Relaxed structures from a DFT study of Co on Hf's site in HfO2 (P42/nmc)

They can include metastable forms and reference structures, such as a clean host or a free molecule. Learned potentials proposed many of the starting structures, and made any amorphous part.

A periodic cell (1 Co, 19 Hf and 40 O atoms, charge +3, atomic moments summing to 1.9 μB), relaxed in r2SCAN with forces of up to 0.41 eV/Å left:
60
Lattice="3.5764 7.1528 -5.2019 3.5764 7.1528 5.2019 7.1528 -3.5764 -5.2019" pbc="T T T"
O 9.994 2.848 -8.05
O 8.081 4.474 -7.483
Hf 10.169 4.393 -6.608
Hf 6.312 4.35 -6.436
Hf 9.853 7.872 -6.383
O 6.187 6.247 -5.491
O 5.978 2.536 -5.411
O 9.906 2.68 -5.394
O 9.857 6.038 -5.371
O 13.333 9.951 -5.422
O 8.012 0.874 -5.002
O 7.807 4.336 -4.877
O 4.269 4.457 -4.893
O 11.692 7.976 -4.902
O 8.126 7.929 -4.821
Hf 4.409 6.313 -4.137
Hf 11.658 6.156 -3.953
Hf 8.017 2.585 -3.862
Hf 8.115 6.087 -3.938
Hf 8.084 9.778 -3.943
Hf 11.654 9.816 -3.877
Hf 8.213 -0.834 -3.812
Hf 4.442 2.708 -3.846
O 6.204 6.233 -2.959
O 6.401 10.394 -3.04
O 2.635 2.524 -2.893
O 6.389 -1.057 -2.792
O 9.73 2.633 -2.795
O 6.263 2.732 -2.833
O 9.844 6.42 -2.838
O 9.828 9.819 -2.808
O 4.571 0.826 -2.299
O 7.961 0.874 -2.317
O 4.428 4.292 -2.309
O 8.059 4.565 -2.327
O 11.738 8.187 -2.341
O 4.869 8.345 -2.282
O 8.149 11.912 -2.199
O 7.818 8.295 -2.133
O 6.194 6.359 -1.505
Hf 2.656 0.874 -1.406
Hf 9.911 8.052 -1.386
Hf 6.252 4.197 -1.314
Hf 6.261 11.673 -1.337
Hf 2.725 4.48 -1.242
Hf 9.776 4.595 -1.248
Co 6.342 8.138 -1.019
O 6.231 9.807 -0.367
O 2.827 2.657 -0.3
O 6.312 2.517 -0.201
O 9.576 6.381 -0.218
O 0.849 1.021 0.215
O 4.716 7.901 0.166
O 4.748 4.528 0.287
O 7.811 4.514 0.294
O 7.48 7.876 0.371
Hf 4.368 6.191 1.441
Hf 8.162 6.146 1.463
O 6.278 6.43 2.18
O 4.348 8.036 2.819

A periodic cell (1 Co, 19 Hf and 40 O atoms, charge +5, atomic moments summing to 3.8 μB), relaxed in r2SCAN with forces of up to 0.22 eV/Å left:
60
Lattice="3.5764 7.1528 -5.2019 3.5764 7.1528 5.2019 7.1528 -3.5764 -5.2019" pbc="T T T"
O 10.051 2.972 -7.981
O 9.955 5.924 -7.939
O 7.962 4.374 -7.544
Hf 6.079 4.448 -6.592
Hf 9.661 4.373 -6.418
O 6.221 6.223 -5.493
O 6.058 2.643 -5.423
O 13.337 9.941 -5.382
O 9.872 2.629 -5.339
O 9.883 6.134 -5.324
O 7.969 0.963 -5.058
O 4.396 4.533 -5.134
O 8.038 4.389 -5.018
O 11.633 8.034 -4.959
O 8.014 8.008 -4.748
Hf 4.441 6.246 -4.093
Hf 7.877 -0.773 -4.032
Hf 4.428 2.793 -3.978
Hf 8.156 6.159 -3.953
Hf 8.147 9.912 -4.02
Hf 7.988 2.657 -3.877
Hf 11.753 6.169 -3.932
Hf 11.667 9.854 -3.881
O 6.232 6.379 -2.961
O 6.13 9.689 -2.925
O 2.732 2.549 -2.767
O 6.22 2.623 -2.794
O 9.862 6.406 -2.773
O 9.822 9.738 -2.844
O 9.717 2.679 -2.747
O 4.475 4.444 -2.571
O 7.848 11.485 -2.495
O 7.994 0.795 -2.415
O 8.028 4.547 -2.435
O 11.828 8.209 -2.413
O 5.483 8.677 -2.272
O 4.513 0.54 -2.142
O 7.937 8.21 -1.903
O 6.084 6.322 -1.529
Hf 6.253 4.228 -1.369
Hf 10.022 8.107 -1.388
Hf 2.836 4.516 -1.334
Hf 9.758 4.592 -1.298
Hf 6.3 0.765 -1.2
Hf 2.682 0.95 -1.233
Hf 6.145 11.729 -1.243
Co 6.543 8.12 -0.851
O 6.223 2.558 -0.196
O 2.809 2.799 -0.213
O 6.283 9.942 -0.151
O 9.741 6.354 -0.145
O 4.711 4.588 0.111
O 7.839 4.537 0.204
O 4.744 7.923 0.183
O 0.936 0.98 0.282
O 7.585 7.904 0.568
Hf 4.324 6.251 1.384
Hf 8.094 6.12 1.532
O 6.158 6.049 2.23
O 4.404 8.026 2.854

A periodic cell (1 Co, 19 Hf and 40 O atoms, charge +5, atomic moments summing to 3.8 μB), relaxed in r2SCAN with forces of up to 0.37 eV/Å left:
60
Lattice="3.5764 7.1528 -5.2019 3.5764 7.1528 5.2019 7.1528 -3.5764 -5.2019" pbc="T T T"
O 10.038 2.992 -7.953
O 9.965 5.937 -7.889
O 7.956 4.415 -7.485
Hf 6.089 4.415 -6.555
Hf 9.687 4.391 -6.311
O 6.116 6.192 -5.511
O 6.058 2.631 -5.417
O 13.33 9.931 -5.367
O 9.808 2.577 -5.313
O 9.807 6.227 -5.303
O 7.949 0.928 -5.016
O 8.071 4.435 -4.914
O 7.951 8.004 -4.874
O 11.745 7.98 -4.943
Hf 4.387 6.201 -4.099
Hf 7.905 -0.811 -4
Hf 11.688 6.126 -3.952
Hf 8.157 9.866 -4.018
Hf 8.009 2.641 -3.892
Hf 4.442 2.71 -3.882
Hf 8.194 6.25 -3.832
Hf 11.693 9.84 -3.836
O 6.185 6.335 -2.968
O 6.223 9.892 -2.891
O 2.676 2.558 -2.842
O 6.26 2.713 -2.799
O 9.97 6.36 -2.763
O 9.831 9.779 -2.847
O 9.701 2.665 -2.716
O 4.463 4.414 -2.503
O 7.919 11.57 -2.457
O 7.967 0.82 -2.396
O 11.806 8.261 -2.366
O 5.565 8.731 -2.407
O 4.549 0.732 -2.305
O 8.046 4.644 -2.324
O 8.07 8.038 -2.208
O 6.032 6.43 -1.539
Hf 10.012 8.097 -1.384
Hf 2.697 0.897 -1.275
Hf 6.267 4.244 -1.335
Hf 2.809 4.486 -1.306
Hf 9.807 4.575 -1.259
Hf 6.145 11.722 -1.277
Hf 6.28 0.77 -1.232
Co 6.625 8.155 -1.026
O 2.768 2.754 -0.255
O 6.342 9.765 -0.274
O 6.257 2.536 -0.202
O 9.743 6.339 -0.116
O 7.864 11.588 0.141
O 4.714 4.567 0.151
O 4.442 7.946 0.184
O 0.886 0.955 0.289
O 7.824 4.524 0.267
O 7.603 7.837 0.391
Hf 4.314 6.251 1.414
Hf 8.124 6.096 1.538
O 6.202 6.192 2.206
O 4.418 7.971 2.877

A periodic cell (1 Co, 47 Hf and 96 O atoms, charge -1, atomic moments summing to 3.9 μB), relaxed in r2SCAN:
144
Lattice="0 -7.1528 10.4038 7.1528 -10.7293 0 7.1528 10.7293 0" pbc="T T T"
O 4.486 -6.259 0.3
O 8.047 -6.256 0.283
O 4.5 -2.683 0.285
O 8.042 -2.669 0.308
O 11.628 -2.669 0.306
O 0.917 0.896 0.292
O 4.472 0.9 0.29
O 8.057 0.904 0.293
O 11.617 0.904 0.292
O 4.475 4.478 0.282
O 8.048 4.479 0.299
O 8.043 8.056 0.282
Hf 8.069 -8.044 1.291
Hf 4.471 -4.461 1.306
Hf 8.046 -4.474 1.297
Hf 11.619 -4.47 1.298
Hf 0.917 -0.884 1.306
Hf 4.449 -0.888 1.292
Hf 8.032 -0.874 1.318
Hf 11.628 -0.872 1.315
Hf 4.449 2.687 1.296
Hf 8.037 2.683 1.315
Hf 11.635 2.677 1.318
Hf 8.05 6.274 1.303
O 9.833 -7.82 2.243
O 2.688 -1.129 2.241
O 6.295 -8.089 2.312
O 2.683 -4.493 2.3
O 6.263 -4.474 2.305
O 9.833 -4.431 2.298
O 9.833 -0.861 2.297
O 6.224 -0.845 2.315
O 13.439 -0.843 2.312
O 6.228 2.645 2.309
O 9.836 2.672 2.295
O 6.256 6.27 2.299
O 8.169 -9.85 2.916
O 4.479 -6.279 2.888
O 8.025 -6.213 2.905
O 0.866 -2.714 2.9
O 4.498 -2.736 2.904
O 8.037 -2.651 2.894
O 11.624 -2.651 2.89
O 4.35 0.903 2.914
O 8.035 0.899 2.9
O 11.637 0.901 2.902
O 4.496 4.519 2.902
O 8.04 4.455 2.887
Hf 6.33 -9.839 3.901
Hf 6.251 -6.252 3.897
Hf 9.836 -6.342 3.889
Hf 2.682 -6.232 3.908
Hf 6.264 -2.698 3.904
Hf 9.829 -2.715 3.913
Hf 13.396 -2.692 3.893
Hf 2.68 -2.601 3.888
Co 2.684 0.895 3.927
Hf 6.187 0.891 3.898
Hf 9.834 0.89 3.891
Hf 6.267 4.483 3.9
O 6.214 -11.655 4.899
O 9.873 -8.165 4.88
O 6.209 -8.021 4.899
O 6.272 -4.477 4.925
O 9.842 -4.506 4.897
O 13.429 -4.465 4.92
O 2.693 -4.44 4.892
O 6.332 -0.926 4.896
O 9.843 -0.905 4.898
O 2.694 -0.773 4.876
O 6.335 2.71 4.892
O 9.846 2.69 4.892
O 4.459 -9.838 5.504
O 7.841 -9.832 5.543
O 8.094 -6.302 5.491
O 11.615 -6.29 5.49
O 4.445 -6.235 5.493
O 8.097 -2.711 5.501
O 11.599 -2.707 5.496
O 0.941 -2.642 5.487
O 4.453 -2.648 5.487
O 4.712 0.892 5.549
O 8.084 0.893 5.503
O 8.091 4.497 5.492
Hf 8.035 -11.599 6.509
Hf 8.036 -8.074 6.516
Hf 11.632 -8.072 6.503
Hf 4.471 -8.045 6.476
Hf 4.463 -4.45 6.494
Hf 8.063 -4.501 6.497
Hf 11.613 -4.492 6.498
Hf 0.902 -4.441 6.49
Hf 4.482 -0.872 6.509
Hf 8.053 -0.901 6.48
Hf 11.624 -0.898 6.484
Hf 8.049 2.687 6.475
O 6.25 -11.641 7.513
O 9.836 -11.618 7.497
O 9.838 -8.057 7.499
O 2.685 -8.039 7.493
O 6.251 -8.034 7.514
O 2.683 -4.457 7.499
O 6.264 -4.468 7.5
O 9.838 -4.489 7.511
O 13.411 -4.469 7.498
O 6.272 -0.91 7.512
O 9.838 -0.89 7.505
O 6.271 2.7 7.512
O 8.046 -13.415 8.093
O 4.473 -9.835 8.093
O 8.046 -9.835 8.115
O 8.049 -6.254 8.098
O 11.621 -6.254 8.096
O 0.894 -6.241 8.091
O 4.47 -6.241 8.092
O 4.474 -2.683 8.092
O 8.06 -2.692 8.1
O 11.616 -2.697 8.1
O 4.473 0.898 8.114
O 8.043 0.9 8.089
Hf 6.254 -13.412 9.101
Hf 2.679 -9.833 9.079
Hf 6.247 -9.828 9.121
Hf 9.837 -9.819 9.116
Hf 2.679 -6.263 9.082
Hf 6.257 -6.25 9.096
Hf 13.412 -6.254 9.089
Hf 9.836 -6.24 9.111
Hf 2.684 -2.681 9.096
Hf 6.27 -2.676 9.098
Hf 9.838 -2.672 9.112
Hf 6.27 0.907 9.115
O 6.265 -15.204 10.106
O 6.273 -11.626 10.108
O 9.835 -11.618 10.101
O 2.702 -8.045 10.087
O 6.27 -8.033 10.112
O 9.84 -8.034 10.105
O 13.412 -8.032 10.113
O 2.687 -4.475 10.087
O 6.27 -4.466 10.106
O 9.838 -4.459 10.111
O 6.261 -0.888 10.108
O 9.846 -0.88 10.107

A periodic cell (1 Co, 47 Hf and 96 O atoms, charge +1, atomic moments summing to 1.9 μB), relaxed in r2SCAN:
144
Lattice="0 -7.1528 10.4038 7.1528 -10.7293 0 7.1528 10.7293 0" pbc="T T T"
O 8.036 -6.229 0.239
O 4.48 4.502 0.236
O 4.477 -6.294 0.303
O 4.476 -2.709 0.253
O 8.003 -2.665 0.297
O 11.684 -2.664 0.3
O 8.021 0.881 0.277
O 11.654 0.886 0.276
O 8.041 4.438 0.3
O 8.049 8.019 0.251
O 0.972 0.901 0.361
O 4.404 0.901 0.36
Hf 8.107 -7.994 1.258
Hf 4.485 -4.477 1.286
Hf 8.03 -4.474 1.28
Hf 11.641 -4.472 1.278
Hf 0.953 -0.933 1.264
Hf 4.404 -0.934 1.266
Hf 7.995 -0.88 1.322
Hf 11.671 -0.876 1.32
Hf 8 2.645 1.321
Hf 11.669 2.646 1.326
Hf 4.407 2.74 1.256
Hf 8.024 6.254 1.288
O 9.834 -7.663 2.184
O 2.679 -1.304 2.183
O 6.363 -8.187 2.322
O 2.68 -4.548 2.305
O 6.261 -4.476 2.301
O 9.836 -4.405 2.293
O 6.155 -0.773 2.327
O 9.835 -0.84 2.279
O 13.512 -0.761 2.321
O 6.151 2.536 2.318
O 9.833 2.621 2.289
O 6.252 6.251 2.305
O 4.51 -6.37 2.895
O 8.003 -6.165 2.877
O 0.845 -2.795 2.875
O 4.514 -2.795 2.88
O 8.011 -2.577 2.89
O 11.659 -2.573 2.892
O 8 0.889 2.897
O 11.665 0.893 2.897
O 8.003 4.356 2.894
O 4.512 4.558 2.873
O 8.391 -9.851 3.068
O 4.121 0.866 3.069
Hf 9.834 -6.215 3.819
Hf 2.679 -2.748 3.818
Hf 9.831 0.896 3.838
Hf 6.381 -9.838 3.867
Hf 2.678 -6.312 3.863
Hf 6.271 -6.257 3.928
Hf 6.245 -2.683 3.919
Hf 13.425 -2.687 3.925
Hf 9.836 -2.633 3.864
Hf 6.13 0.891 3.862
Hf 6.24 4.465 3.928
Co 2.677 0.882 4.301
O 9.839 -8.105 4.748
O 2.663 -0.852 4.746
O 6.403 -11.611 4.919
O 6.402 -8.064 4.925
O 2.677 -4.565 4.885
O 6.267 -4.468 4.92
O 13.402 -4.476 4.922
O 9.842 -4.387 4.884
O 6.127 -0.88 4.928
O 9.838 -0.865 4.912
O 6.109 2.657 4.921
O 9.847 2.652 4.912
O 4.56 -9.838 5.468
O 8.242 -9.837 5.543
O 4.539 -6.298 5.497
O 8.144 -6.239 5.478
O 11.529 -6.243 5.474
O 0.977 -2.712 5.467
O 4.378 -2.704 5.469
O 8.003 -2.639 5.485
O 11.675 -2.64 5.487
O 4.267 0.882 5.545
O 7.975 0.898 5.468
O 7.984 4.422 5.495
Hf 8.013 -11.675 6.508
Hf 4.464 -8.082 6.5
Hf 8.015 -8.002 6.515
Hf 11.647 -8.009 6.511
Hf 0.899 -4.505 6.493
Hf 4.469 -4.501 6.497
Hf 8.063 -4.434 6.488
Hf 11.608 -4.437 6.485
Hf 4.508 -0.946 6.519
Hf 8.059 -0.859 6.499
Hf 11.611 -0.863 6.507
Hf 8.056 2.647 6.514
O 9.834 -11.668 7.447
O 6.239 -11.628 7.516
O 2.686 -8.025 7.495
O 6.244 -8.047 7.525
O 9.833 -8.046 7.46
O 6.273 -4.463 7.503
O 9.838 -4.509 7.506
O 13.399 -4.467 7.504
O 2.681 -4.447 7.485
O 6.284 -0.899 7.522
O 9.833 -0.853 7.508
O 6.267 2.681 7.52
O 8.026 -13.396 8.06
O 4.467 -9.83 8.071
O 8.033 -9.846 8.093
O 8.037 -6.293 8.081
O 11.632 -6.293 8.078
O 0.893 -6.231 8.116
O 4.471 -6.216 8.118
O 4.494 -2.667 8.061
O 8.077 -2.704 8.089
O 11.598 -2.698 8.091
O 4.482 0.876 8.096
O 8.05 0.911 8.071
Hf 2.683 -2.647 9.044
Hf 6.244 -13.424 9.094
Hf 2.681 -9.873 9.09
Hf 6.251 -9.834 9.114
Hf 9.83 -9.811 9.069
Hf 2.683 -6.253 9.109
Hf 6.267 -6.258 9.111
Hf 9.834 -6.273 9.087
Hf 13.398 -6.259 9.108
Hf 6.282 -2.695 9.093
Hf 9.837 -2.725 9.142
Hf 6.262 0.895 9.115
O 6.28 -15.205 10.119
O 6.237 -11.634 10.108
O 9.835 -11.595 10.075
O 2.688 -8.06 10.071
O 9.844 -8.054 10.092
O 6.221 -8.041 10.124
O 13.46 -8.039 10.12
O 6.245 -4.474 10.119
O 9.831 -4.507 10.117
O 2.686 -4.439 10.061
O 6.286 -0.905 10.11
O 9.842 -0.918 10.11

A periodic cell (48 Hf and 96 O atoms), relaxed in r2SCAN:
144
Lattice="0 -7.1528 10.4038 7.1528 -10.7293 0 7.1528 10.7293 0" pbc="T T T"
O 4.576 -6.281 0.297
O 8.16 -6.262 0.292
O 4.571 -2.696 0.295
O 8.134 -2.693 0.294
O 11.749 -2.688 0.299
O 1.024 0.89 0.303
O 4.587 0.897 0.3
O 8.15 0.878 0.295
O 11.753 0.874 0.301
O 4.588 4.473 0.296
O 8.167 4.456 0.3
O 8.18 8.035 0.301
Hf 8.049 -8.048 1.299
Hf 4.476 -4.484 1.295
Hf 8.048 -4.481 1.305
Hf 11.621 -4.474 1.307
Hf 0.901 -0.899 1.303
Hf 4.477 -0.895 1.291
Hf 8.047 -0.907 1.308
Hf 11.624 -0.908 1.314
Hf 4.469 2.684 1.304
Hf 8.045 2.666 1.302
Hf 11.626 2.663 1.308
Hf 8.051 6.249 1.304
O 6.275 -8.086 2.311
O 9.845 -8.074 2.31
O 2.699 -4.51 2.309
O 6.27 -4.509 2.311
O 9.844 -4.5 2.31
O 2.702 -0.934 2.309
O 6.267 -0.93 2.311
O 9.844 -0.914 2.313
O 13.425 -0.927 2.307
O 9.843 2.643 2.31
O 6.268 2.665 2.312
O 6.269 6.235 2.308
O 8.05 -9.875 2.895
O 4.471 -6.295 2.893
O 8.045 -6.282 2.89
O 0.893 -2.712 2.894
O 4.472 -2.72 2.894
O 8.046 -2.7 2.893
O 11.616 -2.697 2.893
O 4.47 0.868 2.89
O 8.038 0.874 2.892
O 11.623 0.874 2.896
O 4.464 4.449 2.895
O 8.047 4.451 2.894
Hf 6.271 -9.819 3.903
Hf 2.69 -6.234 3.897
Hf 6.265 -6.24 3.902
Hf 9.836 -6.246 3.91
Hf 2.691 -2.666 3.892
Hf 6.261 -2.662 3.902
Hf 9.835 -2.661 3.91
Hf 13.416 -2.669 3.902
Hf 2.69 0.902 3.901
Hf 6.26 0.913 3.906
Hf 9.838 0.921 3.902
Hf 6.265 4.484 3.897
O 6.174 -11.612 4.906
O 6.198 -8.035 4.91
O 9.753 -8.046 4.906
O 2.617 -4.455 4.91
O 6.206 -4.456 4.91
O 9.762 -4.454 4.908
O 13.322 -4.461 4.906
O 2.602 -0.891 4.907
O 6.194 -0.877 4.912
O 9.76 -0.874 4.911
O 6.168 2.697 4.909
O 9.762 2.705 4.908
O 4.393 -9.811 5.497
O 7.967 -9.827 5.499
O 4.412 -6.237 5.492
O 7.989 -6.242 5.494
O 11.528 -6.246 5.504
O 0.804 -2.672 5.497
O 4.414 -2.664 5.495
O 7.987 -2.66 5.499
O 11.545 -2.662 5.497
O 4.396 0.905 5.497
O 7.976 0.921 5.494
O 7.965 4.491 5.498
Hf 8.053 -11.614 6.505
Hf 4.481 -8.027 6.506
Hf 8.052 -8.035 6.498
Hf 11.632 -8.033 6.506
Hf 0.896 -4.458 6.508
Hf 4.477 -4.454 6.502
Hf 8.052 -4.453 6.501
Hf 11.623 -4.453 6.5
Hf 4.486 -0.882 6.51
Hf 8.063 -0.872 6.502
Hf 11.63 -0.872 6.5
Hf 8.061 2.702 6.51
O 6.255 -11.59 7.511
O 9.836 -11.59 7.51
O 2.687 -7.994 7.508
O 6.261 -8.002 7.513
O 9.83 -8.016 7.514
O 2.684 -4.421 7.51
O 6.257 -4.428 7.511
O 9.833 -4.438 7.514
O 13.406 -4.435 7.512
O 6.267 -0.842 7.513
O 9.838 -0.846 7.513
O 6.261 2.721 7.511
O 8.057 -13.378 8.095
O 4.488 -9.798 8.093
O 8.057 -9.81 8.094
O 0.908 -6.218 8.096
O 4.484 -6.22 8.094
O 8.057 -6.228 8.094
O 11.634 -6.241 8.1
O 8.065 -2.652 8.095
O 11.632 -2.657 8.093
O 4.491 -2.635 8.095
O 4.485 0.927 8.098
O 8.069 0.94 8.095
Hf 6.257 -13.425 9.099
Hf 2.695 -9.849 9.11
Hf 6.262 -9.848 9.108
Hf 9.837 -9.84 9.095
Hf 2.686 -6.262 9.104
Hf 6.259 -6.265 9.103
Hf 9.831 -6.277 9.098
Hf 13.412 -6.271 9.105
Hf 2.688 -2.683 9.098
Hf 6.269 -2.689 9.105
Hf 9.841 -2.705 9.11
Hf 6.272 0.886 9.101
O 6.38 -15.205 10.108
O 6.351 -11.635 10.11
O 9.948 -11.618 10.109
O 6.345 -8.052 10.11
O 9.94 -8.058 10.113
O 13.556 -8.053 10.104
O 2.808 -8.046 10.102
O 2.803 -4.464 10.103
O 6.376 -4.47 10.106
O 9.95 -4.491 10.11
O 6.391 -0.897 10.107
O 9.953 -0.908 10.106

A periodic cell (1 Co, 47 Hf and 96 O atoms, charge -3, atomic moments summing to 2 μB), relaxed in r2SCAN:
144
Lattice="0 -7.1528 10.4038 7.1528 -10.7293 0 7.1528 10.7293 0" pbc="T T T"
O 0.881 0.875 0.177
O 4.481 0.897 0.196
O 8.013 -6.285 0.292
O 4.486 -6.233 0.282
O 4.515 -2.654 0.288
O 8.074 -2.688 0.301
O 11.578 -2.696 0.305
O 8.102 0.904 0.303
O 11.563 0.908 0.302
O 4.483 4.443 0.297
O 8.033 4.502 0.284
O 8.005 8.073 0.275
Hf 8.055 -8.124 1.293
Hf 8.044 -4.498 1.307
Hf 11.612 -4.498 1.314
Hf 4.472 -4.434 1.294
Hf 8.061 -0.886 1.319
Hf 11.602 -0.886 1.302
Hf 0.901 -0.838 1.306
Hf 4.444 -0.83 1.307
Hf 4.437 2.618 1.321
Hf 8.049 2.706 1.296
Hf 11.611 2.701 1.299
Hf 8.028 6.296 1.294
O 9.816 -7.803 2.221
O 2.671 -1.14 2.214
O 6.259 -7.975 2.28
O 2.674 -4.454 2.276
O 6.252 -4.457 2.279
O 9.829 -4.482 2.316
O 6.247 -0.955 2.279
O 13.406 -0.968 2.274
O 9.839 -0.858 2.319
O 6.248 2.74 2.279
O 9.832 2.651 2.286
O 6.252 6.239 2.283
O 8.008 -9.842 2.712
O 4.481 0.894 2.741
O 4.441 -6.233 2.873
O 8.005 -6.182 2.917
O 0.847 -2.745 2.907
O 4.494 -2.74 2.928
O 8.075 -2.697 2.895
O 11.594 -2.722 2.893
O 8.02 0.884 2.891
O 11.656 0.899 2.889
O 4.492 4.515 2.927
O 8.073 4.486 2.87
Hf 6.344 -9.838 3.821
Hf 9.814 -6.333 3.819
Hf 2.665 -2.609 3.806
Hf 6.172 0.893 3.82
Hf 6.226 -6.267 3.903
Hf 2.675 -6.176 3.91
Hf 9.832 -2.767 3.933
Hf 6.279 -2.671 3.911
Hf 13.376 -2.67 3.911
Hf 9.837 0.886 3.925
Hf 6.282 4.462 3.902
Co 2.715 0.881 4.61
O 6.055 -11.59 4.838
O 6.466 -0.858 4.847
O 6.493 2.65 4.83
O 6.104 -8.08 4.853
O 9.856 -4.586 4.935
O 6.28 -4.475 4.887
O 13.428 -4.47 4.888
O 2.705 -4.354 4.908
O 9.856 -0.965 4.879
O 9.848 2.753 4.854
O 9.855 -7.875 5.082
O 2.712 -1.092 5.096
O 7.858 -13.353 5.516
O 7.875 -9.852 5.488
O 4.285 -9.829 5.54
O 7.881 -6.309 5.52
O 11.855 -6.313 5.536
O 4.452 -6.203 5.472
O 8.107 -2.74 5.502
O 11.601 -2.742 5.502
O 4.723 -2.629 5.544
O 4.695 0.904 5.503
O 8.275 0.892 5.545
O 8.107 4.538 5.467
Hf 4.482 -8.031 6.446
Hf 8.055 2.699 6.433
Hf 8.121 -11.604 6.537
Hf 8.106 -8.083 6.506
Hf 11.559 -8.069 6.535
Hf 8.054 -4.529 6.498
Hf 11.636 -4.529 6.493
Hf 0.886 -4.416 6.477
Hf 4.498 -4.42 6.48
Hf 4.436 -0.864 6.521
Hf 8.061 -0.909 6.459
Hf 11.633 -0.906 6.456
O 6.271 -11.61 7.473
O 2.694 -7.995 7.48
O 6.274 -8.042 7.479
O 6.271 -4.452 7.503
O 9.848 -4.463 7.506
O 13.418 -4.454 7.505
O 2.692 -4.44 7.48
O 6.27 -0.862 7.486
O 9.846 -0.898 7.507
O 6.267 2.697 7.469
O 9.856 -11.615 7.628
O 9.825 -8.032 7.622
O 0.894 -6.233 8.03
O 4.494 -6.232 8.042
O 8.069 -13.402 8.102
O 4.482 -9.81 8.098
O 8.072 -9.839 8.098
O 8.064 -6.226 8.102
O 11.612 -6.249 8.102
O 4.473 -2.681 8.111
O 8.051 -2.66 8.093
O 11.637 -2.666 8.096
O 4.459 0.92 8.103
O 8.058 0.927 8.097
Hf 2.691 -6.271 9.018
Hf 6.266 -13.415 9.105
Hf 2.694 -9.816 9.078
Hf 6.261 -9.82 9.092
Hf 6.259 -6.255 9.07
Hf 13.433 -6.265 9.052
Hf 2.697 -2.701 9.135
Hf 6.278 -2.683 9.106
Hf 9.846 -2.644 9.076
Hf 6.282 0.906 9.083
Hf 9.842 -9.85 9.168
Hf 9.836 -6.246 9.152
O 6.224 -15.222 10.086
O 6.279 -11.612 10.082
O 2.696 -8.027 10.072
O 6.319 -8.026 10.083
O 13.339 -8.03 10.076
O 2.673 -4.509 10.082
O 6.315 -4.481 10.088
O 9.831 -4.422 10.1
O 6.239 -0.881 10.088
O 9.843 -0.858 10.097
O 9.827 -11.657 10.161
O 9.837 -8.049 10.152

A periodic cell (1 Co, 47 Hf and 96 O atoms, charge -2, atomic moments summing to 2.9 μB), relaxed in r2SCAN:
144
Lattice="0 -7.1528 10.4038 7.1528 -10.7293 0 7.1528 10.7293 0" pbc="T T T"
O 0.877 0.892 0.245
O 4.478 0.891 0.245
O 8.025 -6.272 0.304
O 4.463 -6.249 0.296
O 4.483 -2.669 0.296
O 8.055 -2.687 0.307
O 11.601 -2.689 0.307
O 8.063 0.897 0.299
O 11.596 0.896 0.299
O 4.476 4.456 0.303
O 8.047 4.484 0.297
O 8.03 8.062 0.295
Hf 8.059 -8.084 1.313
Hf 4.461 -4.453 1.304
Hf 8.05 -4.489 1.317
Hf 11.61 -4.489 1.317
Hf 0.909 -0.86 1.31
Hf 4.449 -0.862 1.311
Hf 8.044 -0.887 1.315
Hf 11.614 -0.888 1.313
Hf 4.447 2.643 1.313
Hf 8.041 2.689 1.304
Hf 11.619 2.687 1.305
Hf 8.048 6.278 1.306
O 6.265 -8.026 2.296
O 9.829 -7.866 2.276
O 2.677 -4.519 2.286
O 6.252 -4.471 2.299
O 9.829 -4.424 2.306
O 2.678 -1.072 2.273
O 6.24 -0.916 2.298
O 9.83 -0.871 2.307
O 13.419 -0.915 2.295
O 6.242 2.701 2.295
O 9.83 2.659 2.29
O 6.255 6.259 2.299
O 8.066 -9.835 2.82
O 4.441 0.894 2.822
O 4.462 -6.266 2.889
O 8.029 -6.204 2.924
O 0.88 -2.73 2.919
O 4.477 -2.737 2.92
O 8.047 -2.679 2.9
O 11.616 -2.678 2.899
O 8.024 0.89 2.9
O 11.638 0.891 2.899
O 4.476 4.52 2.923
O 8.045 4.464 2.889
Hf 6.323 -9.839 3.877
Hf 9.826 -6.371 3.921
Hf 6.239 -6.253 3.894
Hf 2.677 -6.203 3.907
Hf 6.263 -2.689 3.898
Hf 9.83 -2.739 3.921
Hf 13.398 -2.688 3.896
Hf 2.678 -2.566 3.92
Co 2.676 0.895 3.887
Hf 6.186 0.895 3.879
Hf 9.83 0.89 3.907
Hf 6.265 4.48 3.895
O 6.154 -11.639 4.878
O 6.157 -8.034 4.876
O 6.258 -4.472 4.915
O 9.834 -4.534 4.915
O 13.414 -4.469 4.915
O 2.68 -4.407 4.903
O 6.358 -0.908 4.878
O 9.836 -0.924 4.887
O 6.366 2.697 4.875
O 9.833 2.712 4.877
O 9.833 -8.1 4.989
O 2.681 -0.84 4.99
O 4.385 -9.836 5.518
O 7.825 -9.836 5.523
O 8.016 -6.295 5.503
O 11.659 -6.294 5.503
O 4.427 -6.223 5.488
O 8.089 -2.718 5.506
O 11.581 -2.718 5.504
O 0.859 -2.643 5.503
O 4.505 -2.647 5.503
O 4.69 0.896 5.528
O 8.132 0.892 5.518
O 8.085 4.508 5.488
Hf 8.066 -11.589 6.501
Hf 8.072 -8.08 6.498
Hf 11.588 -8.078 6.499
Hf 4.471 -8.038 6.465
Hf 8.049 -4.503 6.503
Hf 11.61 -4.501 6.503
Hf 0.887 -4.44 6.493
Hf 4.466 -4.443 6.494
Hf 4.435 -0.86 6.502
Hf 8.041 -0.903 6.478
Hf 11.619 -0.902 6.476
Hf 8.037 2.692 6.464
O 6.253 -11.637 7.496
O 2.678 -8.035 7.492
O 6.256 -8.035 7.492
O 2.677 -4.473 7.503
O 6.255 -4.47 7.501
O 9.831 -4.47 7.513
O 13.404 -4.469 7.501
O 6.253 -0.908 7.497
O 9.831 -0.898 7.501
O 6.253 2.696 7.493
O 9.827 -11.621 7.558
O 9.83 -8.051 7.557
O 8.047 -13.434 8.109
O 4.471 -9.831 8.101
O 8.053 -9.837 8.108
O 4.47 -6.251 8.072
O 0.883 -6.249 8.072
O 8.052 -6.239 8.104
O 11.607 -6.242 8.104
O 4.458 -2.705 8.109
O 8.043 -2.689 8.103
O 11.617 -2.69 8.102
O 4.452 0.894 8.108
O 8.036 0.899 8.101
Hf 6.25 -13.413 9.106
Hf 2.676 -9.822 9.088
Hf 6.25 -9.83 9.104
Hf 9.829 -9.842 9.146
Hf 2.675 -6.266 9.059
Hf 6.253 -6.26 9.084
Hf 9.83 -6.255 9.126
Hf 13.406 -6.261 9.083
Hf 2.676 -2.697 9.121
Hf 6.256 -2.681 9.103
Hf 9.83 -2.666 9.102
Hf 6.254 0.898 9.101
O 6.225 -15.209 10.097
O 6.255 -11.619 10.098
O 9.826 -11.645 10.132
O 2.681 -8.032 10.095
O 6.286 -8.04 10.096
O 9.83 -8.047 10.129
O 13.372 -8.042 10.096
O 2.673 -4.496 10.104
O 6.284 -4.477 10.097
O 9.83 -4.457 10.104
O 6.248 -0.889 10.101
O 9.832 -0.872 10.099
